DFT results

Within DFT (PBEsol), AlInO3 (#8) (-1% isotropic strain within the (001) plane) is found to have a calculated smallest direct gap of 2.105 eV.
wurtzite ZnS (-0.8% isotropic strain within the (0001) plane) was studied in HSE06@PBE, where its calculated smallest direct gap equals 3.474 eV. In experiments on unstrained ZnS (2H, P63mc), the band gap is 3.91 eV (2 K, gap at Gamma).
K2S3 (Cmc21) was studied in HSE06@PBE, where its calculated smallest direct gap equals 2.363 eV.
Within r2SCAN meta-GGA, Ce3HfO8 (P4/mmm) is found to have a calculated smallest direct gap of 2.159 eV.
TiSF2 (#123) (same cell size and shape as HfSF2) was studied in r²SCAN+SOC, where its calculated smallest direct gap equals 0.341 eV.
Within PBE+rVV10L+U, SnZnO3 (#155) (under 5 GPa) is found to have a calculated smallest direct gap of 1.931 eV. Measurements on SnZnO3 (R-3) at ambient pressure find an optical gap of 3.7 eV (at an unstated temperature, by optical absorption).
Within DFT (PBEsol), Ruddlesden-Popper PbBa2O4 (#139) is found to have a calculated smallest direct gap of 1.509 eV.
Pb2OS (#115) was studied in DFT-LDA (remark: doubtful: the gap is so narrow that the bands may be crossed or inverted), where its calculated smallest direct gap equals 0.316 eV.
Within HSE06 hybrid DFT, CaC2-type BaO2 is found to have a calculated smallest direct gap of 3.854 eV.
Within r2SCAN meta-GGA, SnZrBa2O6 (#123) is found to have a calculated smallest direct gap of 2.846 eV. In experiments on BaZr0.5Sn0.5O3 (alloy, Pm-3m), the band gap is 4.2 eV (UV-vis diffuse reflectance at room temperature).
Within HSE06@PBE, In6WO12 (R-3) is found to have a calculated smallest direct gap of 3.652 eV.
Within HSE06@PBE, Ga3SeS2 (C2/m) (+0.8% biaxial strain in the (010) plane) is found to have a calculated smallest direct gap of 2.017 eV.
Within GW (G0W0 from PBE), Mg3PAs (Pmm2) (+3% biaxial strain in the (010) plane) is found to have a calculated smallest direct gap of 1.905 eV.
Within DFT (PBEsol), NaLi2Sc3N3Cl3 (Cm) is found to have a calculated smallest direct gap of 3.519 eV.
Within PBE+D3, PbSiC2 (#115) is found to have a calculated smallest direct gap of 1.066 eV.
Within WC, ScGaN2 (#160) (same cell size and shape as GaAlN2) is found to have a calculated smallest direct gap of 3.281 eV.
NbTaMgO6 (#102) (+2.25% isotropic strain within the (001) plane) was studied in DFT (PBEsol), where its calculated smallest direct gap equals 2.418 eV.
Within DFT (PBE), YAl2N3 (P-3m1) is found to have a calculated smallest direct gap of 1.466 eV.
Within HSE06 hybrid DFT, MgSiN2 (#156) is found to have a calculated smallest direct gap of 2.752 eV. Experimentally, MgSiN2 (Pna21) has a smallest direct gap of 6.35 eV (film, optical transmittance).
InAl2Sb3 (P3m1) was studied in B3PW91, where its calculated smallest direct gap equals 1.784 eV.
AgLi2Sb (#63) (+2.4% isotropic strain within the (001) plane) was studied in DFT (PBE), where its calculated smallest direct gap equals 0.320 eV.
Within DFT (PBE), Cd2HgS3 (#186) (same cell size and shape as HgZn2S3) is found to have a calculated smallest direct gap of 0.656 eV.
SnZnO2 (#99) was studied in HSE06@PBE, where its calculated smallest direct gap equals 2.490 eV.
Within vdW-DF-cx, corundum-type Ga2O3 (ε = +2.4% along [11-20], all other strain components zero) is found to have a calculated smallest direct gap of 2.613 eV. Experimentally, unstrained Ga2O3 (α (corundum), R-3c) has a smallest direct gap of 5.3 eV.